Computed values

When tetragonal gallium orthophosphate in #82 (temperature: 300) is calculated with Boltzmann equation in r2SCAN+rVV10, the mean lattice thermal conductivity in r2SCAN with dispersion forces at 300 K is 6.3 W/(m K), the lattice thermal conductivity in its worst direction at 300 K by the Boltzmann equation in r2SCAN is 5.24 W/(m K), the ratio of the best direction's lattice thermal conductivity to the worst's at 300 K by the Boltzmann equation in r2SCAN is 1.31, the mean width of the phonons, as a share of their frequency, at 300 K by the Boltzmann equation in r2SCAN is 2.31 % and the share of the lattice thermal conductivity that is tunnelling between modes at 300 K by the Boltzmann equation in r2SCAN is 2.41 %. When ZrCl2 in P63/mmc (temperature: 300) is calculated with Boltzmann equation in r2SCAN+D4, the mean lattice thermal conductivity in r2SCAN with dispersion forces at 300 K is 25.4 W/(m K), the lattice thermal conductivity in its worst direction at 300 K by the Boltzmann equation in r2SCAN is 1.21 W/(m K), the ratio of the best direction's lattice thermal conductivity to the worst's at 300 K by the Boltzmann equation in r2SCAN is 30.92, the mean width of the phonons, as a share of their frequency, at 300 K by the Boltzmann equation in r2SCAN is 0.39 % and the share of the lattice thermal conductivity that is tunnelling between modes at 300 K by the Boltzmann equation in r2SCAN is 0.11 %. We ran Boltzmann equation in r2SCAN+rVV10 on monoclinic BaAs$_{2}$O$_{6}$ in #5 (temperature: 300) and found that its mean lattice thermal conductivity in r2SCAN with dispersion forces at 300 K is 0.80 W/(m K), its lattice thermal conductivity in its worst direction at 300 K by the Boltzmann equation in r2SCAN is 0.74 W/(m K), its ratio of the best direction's lattice thermal conductivity to the worst's at 300 K by the Boltzmann equation in r2SCAN is 1.22, its mean width of the phonons, as a share of their frequency, at 300 K by the Boltzmann equation in r2SCAN is 6.80 % and its share of the lattice thermal conductivity that is tunnelling between modes at 300 K by the Boltzmann equation in r2SCAN is 51.00 %. When orthorhombic beryllium diiodide in #72 (temperature: 300) is calculated with Boltzmann equation in r2SCAN+rVV10, the mean lattice thermal conductivity in r2SCAN with dispersion forces at 300 K is 1.48 W/(m K), the lattice thermal conductivity in its worst direction at 300 K by the Boltzmann equation in r2SCAN is 0.51 W/(m K), the ratio of the best direction's lattice thermal conductivity to the worst's at 300 K by the Boltzmann equation in r2SCAN is 6.62, the mean width of the phonons, as a share of their frequency, at 300 K by the Boltzmann equation in r2SCAN is 2.69 % and the share of the lattice thermal conductivity that is tunnelling between modes at 300 K by the Boltzmann equation in r2SCAN is 5.90 %. When tetragonal Hf$_{2}$Co$_{2}$SnTe in #115 (temperature: 300) is calculated with Boltzmann equation in r2SCAN+rVV10, the mean lattice thermal conductivity in r2SCAN with dispersion forces at 300 K is 18.2 W/(m K), the lattice thermal conductivity in its worst direction at 300 K by the Boltzmann equation in r2SCAN is 18.23 W/(m K), the ratio of the best direction's lattice thermal conductivity to the worst's at 300 K by the Boltzmann equation in r2SCAN is 1.00, the mean width of the phonons, as a share of their frequency, at 300 K by the Boltzmann equation in r2SCAN is 0.51 % and the share of the lattice thermal conductivity that is tunnelling between modes at 300 K by the Boltzmann equation in r2SCAN is 0.52 %. When zincblende magnesium selenide (temperature: 300) is calculated with Boltzmann equation in r2SCAN+rVV10, the mean lattice thermal conductivity in r2SCAN with dispersion forces at 300 K is 25.4 W/(m K), the lattice thermal conductivity in its worst direction at 300 K by the Boltzmann equation in r2SCAN is 25.41 W/(m K), the ratio of the best direction's lattice thermal conductivity to the worst's at 300 K by the Boltzmann equation in r2SCAN is 1.00, the mean width of the phonons, as a share of their frequency, at 300 K by the Boltzmann equation in r2SCAN is 0.69 % and the share of the lattice thermal conductivity that is tunnelling between modes at 300 K by the Boltzmann equation in r2SCAN is 0.69 %. When trigonal MoBS$_{3}$ in #164 (temperature: 300) is calculated with Boltzmann equation in r2SCAN+rVV10, the mean lattice thermal conductivity in r2SCAN with dispersion forces at 300 K is 79.0 W/(m K), the mean width of the phonons, as a share of their frequency, at 300 K by the Boltzmann equation in r2SCAN is 0.23 % and the share of the lattice thermal conductivity that is tunnelling between modes at 300 K by the Boltzmann equation in r2SCAN is 0.15 %. We ran Boltzmann equation in r2SCAN+rVV10 on hexagonal VWReS$_{6}$ in #176 (temperature: 300) and found that its mean lattice thermal conductivity in r2SCAN with dispersion forces at 300 K is 44.8 W/(m K), its mean width of the phonons, as a share of their frequency, at 300 K by the Boltzmann equation in r2SCAN is 0.24 % and its share of the lattice thermal conductivity that is tunnelling between modes at 300 K by the Boltzmann equation in r2SCAN is 0.15 %. When tetragonal ZnCoS$_{2}$ in #115 (temperature: 300) is calculated with Boltzmann equation in r2SCAN+rVV10 (remark: without scattering by spins), the mean lattice thermal conductivity in r2SCAN with dispersion forces at 300 K is 43.6 W/(m K), the lattice thermal conductivity in its worst direction at 300 K by the Boltzmann equation in r2SCAN is 40.22 W/(m K) and the ratio of the best direction's lattice thermal conductivity to the worst's at 300 K by the Boltzmann equation in r2SCAN is 1.12. We ran Boltzmann equation in r2SCAN+rVV10 on zinc-blende GaSb in F-43m (temperature: 300) and found that its mean lattice thermal conductivity in r2SCAN with dispersion forces at 300 K is 37.9 W/(m K), its lattice thermal conductivity in its worst direction at 300 K by the Boltzmann equation in r2SCAN is 37.87 W/(m K), its ratio of the best direction's lattice thermal conductivity to the worst's at 300 K by the Boltzmann equation in r2SCAN is 1.00, its mean width of the phonons, as a share of their frequency, at 300 K by the Boltzmann equation in r2SCAN is 0.48 % and its share of the lattice thermal conductivity that is tunnelling between modes at 300 K by the Boltzmann equation in r2SCAN is 0.42 %. When it is measured, the thermal conductivity is 40 W/(m K) (300 K). We ran Boltzmann equation in r2SCAN+rVV10 on Cs2AlBi2 in #62 (temperature: 300) and found that its mean lattice thermal conductivity in r2SCAN with dispersion forces at 300 K is 0.29 W/(m K), its mean width of the phonons, as a share of their frequency, at 300 K by the Boltzmann equation in r2SCAN is 3.81 % and its share of the lattice thermal conductivity that is tunnelling between modes at 300 K by the Boltzmann equation in r2SCAN is 21.59 %. When orthorhombic CsBaP in #60 (temperature: 300) is calculated with Boltzmann equation in r2SCAN+rVV10, the mean lattice thermal conductivity in r2SCAN with dispersion forces at 300 K is 0.61 W/(m K), the lattice thermal conductivity in its worst direction at 300 K by the Boltzmann equation in r2SCAN is 0.52 W/(m K), the ratio of the best direction's lattice thermal conductivity to the worst's at 300 K by the Boltzmann equation in r2SCAN is 1.42, the mean width of the phonons, as a share of their frequency, at 300 K by the Boltzmann equation in r2SCAN is 3.18 % and the share of the lattice thermal conductivity that is tunnelling between modes at 300 K by the Boltzmann equation in r2SCAN is 21.14 %. We ran Boltzmann equation in r2SCAN+rVV10 on VReS4 in #51 (temperature: 300) and found that its mean lattice thermal conductivity in r2SCAN with dispersion forces at 300 K is 46.7 W/(m K), its lattice thermal conductivity in its worst direction at 300 K by the Boltzmann equation in r2SCAN is 3.13 W/(m K), its ratio of the best direction's lattice thermal conductivity to the worst's at 300 K by the Boltzmann equation in r2SCAN is 25.95, its mean width of the phonons, as a share of their frequency, at 300 K by the Boltzmann equation in r2SCAN is 0.25 % and its share of the lattice thermal conductivity that is tunnelling between modes at 300 K by the Boltzmann equation in r2SCAN is 0.19 %. We ran Boltzmann equation in r2SCAN+rVV10 on tetragonal CdIn$_{2}$SnP$_{4}$ in #111 (temperature: 300) and found that its mean lattice thermal conductivity in r2SCAN with dispersion forces at 300 K is 25.8 W/(m K), its lattice thermal conductivity in its worst direction at 300 K by the Boltzmann equation in r2SCAN is 25.18 W/(m K), its ratio of the best direction's lattice thermal conductivity to the worst's at 300 K by the Boltzmann equation in r2SCAN is 1.07, its mean width of the phonons, as a share of their frequency, at 300 K by the Boltzmann equation in r2SCAN is 0.33 % and its share of the lattice thermal conductivity that is tunnelling between modes at 300 K by the Boltzmann equation in r2SCAN is 0.20 %. When Th(TeO3)2 in P21/c (temperature: 300) is calculated with Boltzmann equation in r2SCAN+rVV10, the mean lattice thermal conductivity in r2SCAN with dispersion forces at 300 K is 1.47 W/(m K), the lattice thermal conductivity in its worst direction at 300 K by the Boltzmann equation in r2SCAN is 1.27 W/(m K), the ratio of the best direction's lattice thermal conductivity to the worst's at 300 K by the Boltzmann equation in r2SCAN is 1.33, the mean width of the phonons, as a share of their frequency, at 300 K by the Boltzmann equation in r2SCAN is 3.20 % and the share of the lattice thermal conductivity that is tunnelling between modes at 300 K by the Boltzmann equation in r2SCAN is 22.00 %. We ran Boltzmann equation in r2SCAN+rVV10 on orthorhombic Cd$_{4}$PTe$_{2}$I in #31 (temperature: 300) and found that its mean lattice thermal conductivity in r2SCAN with dispersion forces at 300 K is 1.05 W/(m K), its lattice thermal conductivity in its worst direction at 300 K by the Boltzmann equation in r2SCAN is 0.93 W/(m K), its ratio of the best direction's lattice thermal conductivity to the worst's at 300 K by the Boltzmann equation in r2SCAN is 1.23, its mean width of the phonons, as a share of their frequency, at 300 K by the Boltzmann equation in r2SCAN is 4.40 % and its share of the lattice thermal conductivity that is tunnelling between modes at 300 K by the Boltzmann equation in r2SCAN is 9.00 %. We ran Boltzmann equation in r2SCAN+rVV10 on orthorhombic RbAgCdTe$_{2}$ in #62 (temperature: 300) and found that its mean lattice thermal conductivity in r2SCAN with dispersion forces at 300 K is 0.53 W/(m K), its lattice thermal conductivity in its worst direction at 300 K by the Boltzmann equation in r2SCAN is 0.45 W/(m K), its ratio of the best direction's lattice thermal conductivity to the worst's at 300 K by the Boltzmann equation in r2SCAN is 1.31, its mean width of the phonons, as a share of their frequency, at 300 K by the Boltzmann equation in r2SCAN is 6.15 % and its share of the lattice thermal conductivity that is tunnelling between modes at 300 K by the Boltzmann equation in r2SCAN is 22.66 %. We ran Boltzmann equation in r2SCAN+rVV10 on PrRhO3 in Pnma (temperature: 300) and found that its mean lattice thermal conductivity in r2SCAN with dispersion forces at 300 K is 7.9 W/(m K), its lattice thermal conductivity in its worst direction at 300 K by the Boltzmann equation in r2SCAN is 7.40 W/(m K), its ratio of the best direction's lattice thermal conductivity to the worst's at 300 K by the Boltzmann equation in r2SCAN is 1.13, its mean width of the phonons, as a share of their frequency, at 300 K by the Boltzmann equation in r2SCAN is 1.70 % and its share of the lattice thermal conductivity that is tunnelling between modes at 300 K by the Boltzmann equation in r2SCAN is 4.00 %.